Computed values

Task: estimate the RPBE+U result for HgBa2CuO4 [P4/mmm].
Answer: average DOS within approximately ±0.2 eV of the Fermi level 0.088 states/eV per atom

Q: What does r²SCAN give for CrB-type calcium monosilicide (pressure: 6 GPa) (remark: doubtful)?
A: The avg. Fermi velocity vF is 3.677 10⁵ m/s.

Task: estimate the LDA result for Ti2V2CN [C2/m].
Answer: average DOS within approximately ±0.4 eV of the Fermi level 0.646 states/eV per atom

Task: estimate the PET-OMat-S+D3(BJ) (machine-learned potential) result for InGa3Se2S2 [P3m1] (pressure: 1.5 GPa).
Answer: atomic volume 23.2 Å3/atom

Q: What does SCAN give for PdSi (palladium monosilicide) [Cmmm] (at the lattice parameters of TiSi)?
A: The average DOS within approximately ±0.2 eV of the Fermi level is 0.409 states/eV per atom.

Q: What does PET-OMat-S (machine-learned potential) give for Cd5Sn [R32] (biaxially strained by +1% in the (0001) plane)?
A: The atomic volume is 24.4 Å3/atom.

Task: estimate the PET-MAD-S 1.6 (machine-learned potential) result for MgCd2ZnS4 [P3m1].
Answer: elastic constant C44 16.61 GPa, Poisson's ratio from the Hill-averaged bulk and shear moduli 0.356, longitudinal sound speed in the polycrystalline material 4.706 km/s, transverse wave speed cT in a polycrystalline solid 2.223 km/s and Debye temperature ΘD from the average sound velocity 261.1 K

Q: What does MACE-MPA-0 (machine-learned potential) give for Sn2GeSiO6 [R3]?
A: The elastic constant C44 is 7.16 GPa and the Poisson's ratio from the Hill-averaged bulk and shear moduli is 0.284.

Q: What does GGA-PBEsol give for Cu2Al3 [Immm]?
A: The average DOS within approximately ±0.2 eV of the Fermi level is 0.350 states/eV per atom.

Q: What does GGA-PBEsol give for Cs2AgSbI6 (cesium silver antimony iodide) [P4/mmm] (+3.6% (100) biaxial strain, out-of-plane dimension fixed)?
A: The average distance from each atom to its closest neighbor is 3.177 angstrom, the shortest I–neighbor distance in the first coordination shell is 2.950 angstrom and the maximum first-shell I–neighbour separation r_max is 3.240 angstrom.

Q: What does PBE+D3 give for Mg2CdZnO4 [P4/mmm]?
A: The calculated bandgap is 0.23 eV.

Task: estimate the LDA result for Al2Se2ClBr [Pmm2].
Answer: hole effective mass (harmonic mean over directions) 0.454 m0

Q: What does RPBE give for TiSi (titanium monosilicide) [Fm-3m]?
A: The atomic volume is 16.9 Å3/atom.

Q: What does optB88-vdW give for lanarkite-type dilead molybdate (under uniaxial strain of +2% in the [100] direction)?
A: The calculated bandgap is 2.76 eV.
As measured, unstrained Pb2MoO5 (C2/m) has a band gap of 4.25 eV (single crystal, optical absorption edge).

Task: estimate the GGA-PBEsol result for ZrTaN2 [P-3m1] (remark: doubtful).
Answer: ρλ along the c-axis 18.94 10⁻¹⁶ Ω m²

Task: estimate the GGA-PBE result for Na2TaNO6 [R32] (remark: doubtful: it includes the strain energy of another functional's geometry).
Answer: enthalpy of formation -1.32 eV atom⁻¹

Task: estimate the PET-MAD-S 1.6 (machine-learned potential) result for KBiO2 [R-3m] (pressure: 10 GPa) (remark: without LO-TO splitting).
Answer: maximum zone-center phonon frequency (no LO-TO splitting) 454 1/cm

Q: What does GGA-PBE give for Tl3Al [P-6m2] (pressure: 1 GPa)?
A: The atomic volume is 27.2 Å3/atom.

Task: estimate the HSE06 result for In2BSbAs2 [Imm2].
Answer: calculated smallest valence-to-conduction band gap at the same k-point 0.873 eV

Task: estimate the GGA-PBEsol result for BaMn2Bi2 [I4/mmm].
Answer: unit cell dimension a 4.389 angstrom, cell parameter along the c axis 14.15 angstrom, mass per unit volume 8.104 g cm⁻³, average distance from each atom to its closest neighbor 2.926 angstrom, shortest Mn–neighbor distance in the first coordination shell 2.751 angstrom and maximum first-shell Mn–neighbour separation r_max 3.103 angstrom
When it is measured, a = 4.49, c = 14.687 Å (ThCr2Si2-type tetragonal, 300 K, powder XRD).

Q: What does SevenNet-0 (machine-learned potential) give for ordered Si0.5Ge0.5 [Pm] (under uniaxial strain of -0.8% in the [010] direction)?
A: The atomic volume is 22.0 Å3/atom.

Q: What does vdW-DF-C09 give for CsCl-type IrAl (pressure: 6 GPa)?
A: The calculated bandgap is 0.00 eV.

Q: What does GGA-PBEsol give for PbRu2SnO6 [P4/mmm]?
A: The atomic volume is 12.1 Å3/atom.

Q: What does PBE+D3(BJ) give for WMoS3Te [P3m1] (+3% (0001) biaxial strain, out-of-plane dimension fixed)?
A: The average distance from each atom to its closest neighbor is 2.483 angstrom, the shortest S–neighbor distance in the first coordination shell is 2.426 angstrom and the maximum first-shell S–neighbour separation r_max is 2.445 angstrom.

Task: estimate the r²SCAN result for Co3S4 [Fd-3m].
Answer: average DOS within approximately ±0.4 eV of the Fermi level 0.639 states/eV per atom

Task: estimate the rev-vdW-DF2 result for HfMoSeTe3 [P3m1] (biaxially strained by +2% in the (0001) plane).
Answer: out-of-plane strain normal to (0001) -1.476 %

Task: estimate the GGA-PBE result for ordered TiGe0.5Si1.5 [C222] (under uniaxial strain of +1.5% in the [001] direction).
Answer: atomic volume 14.8 Å3/atom

Task: estimate the GGA-PBEsol result for SnCSi2O8 [Imm2] (at 5 GPa).
Answer: mass per unit volume 4.998 g cm⁻³, average distance from each atom to its closest neighbor 1.579 angstrom and average C-site bond length (6 nearest neighbors) 1.863 angstrom

Q: What does GGA-PBEsol give for TiGe2O6 [C2] (remark: doubtful)?
A: The calculated bandgap is 4.12 eV.

Q: What does GGA-PBE give for MgLa12Fe6 [Immm]?
A: The calculated band gap on the k-point mesh, which may exceed the true gap (0 if below 0.1 eV) is 0.00 eV.

Q: What does LAK give for SrAuMnAs2 [I-4m2] (remark: doubtful: it includes the strain energy of another functional's geometry)?
A: The enthalpy of formation is -0.60 eV atom⁻¹.

Q: What does GGA-PBEsol give for Ga6P2AsSb3 [Pmm2]?
A: The enthalpy of formation is -0.19 eV atom⁻¹.